According to BEEF-vdW, Li2Pd3B (space group P4332) has a longitudinal speed of sound of 4.56 km/s, a transverse speed of sound of 1.99 km/s and a Debye temperature of 275 K. Experiment gives it a Debye temperature of 221 K (polycrystal, calorimetric, normal state in 7 T, relaxation calorimetry).
According to DFT (PBEsol), alpha-samarium has a longitudinal speed of sound of 3.03 km/s, a transverse speed of sound of 1.76 km/s and a Debye temperature of 183 K. Experimentally, it has a longitudinal speed of sound of 2.875 km/s (293 K), a transverse speed of sound of 1.618 km/s (293 K) and a Debye temperature of 169 K (α, 0 K, from elastic constants).
According to SCAN, potassium tantalate (KTaO3) (space group Pm-3m, cubic) has a longitudinal speed of sound of 7.49 km/s, a transverse speed of sound of 4.40 km/s and a Debye temperature of 620 K. In experiments on KTaO3 (Pm-3m), the Debye temperature is 594 K (cubic perovskite, from elastic constants).
At the r²SCAN+rVV10 level, europium (Eu) (space group Im-3m, cubic) shows a longitudinal speed of sound of 2.21 km/s, a transverse speed of sound of 1.28 km/s and a Debye temperature of 118 K. As measured, Eu (bcc, Im-3m) has a Debye temperature of 127 K (0 K).
At the rev-vdW-DF2 level, Al (space group Fm-3m) shows a longitudinal speed of sound of 6.46 km/s, a transverse speed of sound of 3.21 km/s and a Debye temperature of 421 K. Measurements on it find a longitudinal speed of sound of 6.26 km/s (polycrystal, 293 K), a transverse speed of sound of 3.1 km/s (273 K) and a Debye temperature of 398 K (fcc).
At the rVV10 level, V (space group Im-3m) shows a longitudinal speed of sound of 6.16 km/s, a transverse speed of sound of 2.49 km/s and a Debye temperature of 349 K. In the lab, it shows a longitudinal speed of sound of 5.93 km/s (polycrystal, 295 K, ultrasonic interferometry), a transverse speed of sound of 2.78 km/s (polycrystal, 295 K, ultrasonic interferometry) and a Debye temperature of 380 K (compiled low-temperature limit).
According to vdW-DF3-opt2, hcp Sc (space group P63/mmc) has a longitudinal speed of sound of 5.71 km/s, a transverse speed of sound of 3.28 km/s and a Debye temperature of 377 K. Experiment gives it a longitudinal speed of sound of 5.57 km/s, a transverse speed of sound of 3.07 km/s and a Debye temperature of 346 K (calorimetric, limit T to 0 K).
According to revPBE, B1 magnesium oxide has a longitudinal speed of sound of 9.22 km/s, a transverse speed of sound of 5.72 km/s and a Debye temperature of 870 K. When MgO (Fm-3m) is measured, the longitudinal speed of sound is 9.707 km/s (rock salt, 300 K, Hill average from single-crystal constants, ultrasonic pulse), the transverse speed of sound is 6.05 km/s (Voigt-Reuss-Hill average of measured elastic constants) and the Debye temperature is 950 K (calorimetric, from low-temperature heat capacity).
According to DFT (PBEsol), rock-salt titanium nitride has a longitudinal speed of sound of 10.2 km/s, a transverse speed of sound of 6.05 km/s and a Debye temperature of 945 K. As measured, it has a longitudinal speed of sound of 9.4 km/s (Brillouin scattering), a transverse speed of sound of 5.72 km/s (Brillouin scattering) and a Debye temperature of 650 K.
At the r²SCAN+D4 level, hcp Hf (space group P63/mmc) shows a longitudinal speed of sound of 3.82 km/s, a transverse speed of sound of 2.16 km/s and a Debye temperature of 254 K. Experimentally, Hf (P63/mmc) has a longitudinal speed of sound of 3671 m/s, or 3.671 km/s, a transverse speed of sound of 2000 m/s (hcp) and a Debye temperature of 260 K (calorimetric).
According to DFT-LDA, Pt (space group Fm-3m) has a longitudinal speed of sound of 4.25 km/s, a transverse speed of sound of 1.74 km/s and a Debye temperature of 239 K. Experimentally, it has a longitudinal speed of sound of 3.96 km/s (298 K), a transverse speed of sound of 1730 m/s, or 1.73 km/s (293 K) and a Debye temperature of 234 K (bulk value, not surface).
According to optB86b-vdW, rock-salt potassium bromide (space group Fm-3m, cubic) has a longitudinal speed of sound of 3.16 km/s, a transverse speed of sound of 1.76 km/s and a Debye temperature of 169 K. Experimentally, it has a longitudinal speed of sound of 3.051 km/s (rock salt, single crystal, 300 K, Hill average of single-crystal constants, ultrasonic pulse), a transverse speed of sound of 1.7 km/s (at 298 K) and a Debye temperature of 177 K (calorimetric, low-temperature limit).
According to revPBE+D3, Co3LuB2 (space group P6/mmm, hexagonal) has a longitudinal speed of sound of 6.52 km/s, a transverse speed of sound of 3.81 km/s and a Debye temperature of 577 K. Measurements on it find a Debye temperature of 476 K (calorimetric, specific heat).
According to BEEF-vdW, titanium silicon carbide MAX phase has a longitudinal speed of sound of 9.12 km/s, a transverse speed of sound of 5.60 km/s and a Debye temperature of 803 K. Experiment gives Ti3SiC2 (P63/mmc) a longitudinal speed of sound of 9.19 km/s (at room temperature, by resonant ultrasound spectroscopy, on a polycrystal), a transverse speed of sound of 5.613 km/s (polycrystal, ultrasonic pulse-echo) and a Debye temperature of 804 K (polycrystal, from elastic constants).
According to LAK, 1T-hafnium ditelluride (space group P-3m1, trigonal) has a longitudinal speed of sound of 2.45 km/s, a transverse speed of sound of 1.45 km/s and a Debye temperature of 133 K.
At the r²SCAN+D4 level, Laves phase Bi2Cs (space group Fd-3m, cubic) shows a longitudinal speed of sound of 2.41 km/s, a transverse speed of sound of 1.20 km/s and a Debye temperature of 119 K. As measured, it has a Debye temperature of 123 K (single crystal, calorimetric, low-temperature specific heat).
According to DFT-LDA, hcp Ru (space group P63/mmc) has a longitudinal speed of sound of 7.22 km/s, a transverse speed of sound of 4.19 km/s and a Debye temperature of 587 K. In experiments on it, the longitudinal speed of sound is 6530 m/s, or 6.53 km/s, the transverse speed of sound is 3668 m/s (polycrystal, 293 K) and the Debye temperature is 600 K (hexagonal, approximate).
According to AM05, AlB2-type MnB2 (space group P6/mmm) has a longitudinal speed of sound of 9.42 km/s, a transverse speed of sound of 5.66 km/s and a Debye temperature of 949 K. Measurements on it find a Debye temperature of 632 K (calorimetric, low-temperature specific heat).
At the AM05 level, C15 Zn2Hf shows a longitudinal speed of sound of 4.46 km/s, a transverse speed of sound of 2.50 km/s and a Debye temperature of 330 K. As measured, it has a Debye temperature of 289 K (cubic Laves phase, MgCu2 type, polycrystal, calorimetric, at 0 K, zero field).
According to r2SCAN meta-GGA, zinc-blende aluminum arsenide (space group F-43m, cubic) has a longitudinal speed of sound of 6.06 km/s, a transverse speed of sound of 3.49 km/s and a Debye temperature of 403 K. Experiment gives it a longitudinal speed of sound of 5.7 km/s (approximate, derived from GaAs/AlAs superlattice line frequencies with elastic model, along growth axis, Raman folded acoustic phonons) and a Debye temperature of 417 K (cubic, 300 K).
According to RPBE, pyrite-type platinum diantimonide has a longitudinal speed of sound of 4.06 km/s, a transverse speed of sound of 2.28 km/s and a Debye temperature of 260 K. As measured, PtSb2 (Pa-3) has a Debye temperature of 325 K (single crystal, 300 K, calorimetric, approximate, heat capacity).
According to r2SCAN meta-GGA, lanthanum oxysulfate (La2O2(SO4)) (space group C2/c, monoclinic) has a longitudinal speed of sound of 5.53 km/s, a transverse speed of sound of 2.76 km/s and a Debye temperature of 382 K. Experiment gives La2O2(SO4) (C2/c) a Debye temperature of 360 K (powder, calorimetric, common value for Y, La, Eu compounds, ±50 K).
According to vdW-DF2, yttrium nickel borocarbide (YNi2B2C) (space group I4/mmm, tetragonal) has a longitudinal speed of sound of 6.46 km/s, a transverse speed of sound of 3.32 km/s and a Debye temperature of 487 K. Experiment gives YNi2B2C (I4/mmm) a Debye temperature of 490 K (calorimetric, specific heat).
At the optB88-vdW level, cerium tritelluride (CeTe3) (space group Cmcm, orthorhombic) shows a longitudinal speed of sound of 3.14 km/s, a transverse speed of sound of 1.76 km/s and a Debye temperature of 173 K.